Calculated properties

r2SCAN meta-GGA gives TiZr2Al (I4/mmm) a V/N of 19.7 Å^3/atom. r2SCAN meta-GGA gives Mo3Cu2Al3 (P3m1) a V/N of 15.3 Å^3/atom. MACE-MPA-0 (machine-learned potential) predicts that RbCN (Pmmn) has a V/N of 26.1 Å^3/atom. DFT (PBEsol) gives ordered Mg0.5Zn0.5SiSb2 (I-4) a V/N of 28.5 Å^3/atom. mBEEF gives Al4NAs3 (Amm2) (+1% biaxial strain in the (001) plane) a V/N of 19.3 Å^3/atom. BEEF-vdW gives SrCo2Sn2 (I4/mmm) a V/N of 21.8 Å^3/atom. DFT (PBEsol) gives 4H-ZnS (+2.4% biaxial strain in the (0001) plane) a V/N of 19.9 Å^3/atom. Experiment gives unstrained ZnS (4-layer polytype, P63mc) a volume of 19.81 Å³/atom (diffraction). DFT (PBEsol) gives KLi2VSe4 (I-42m) a V/N of 24.9 Å^3/atom.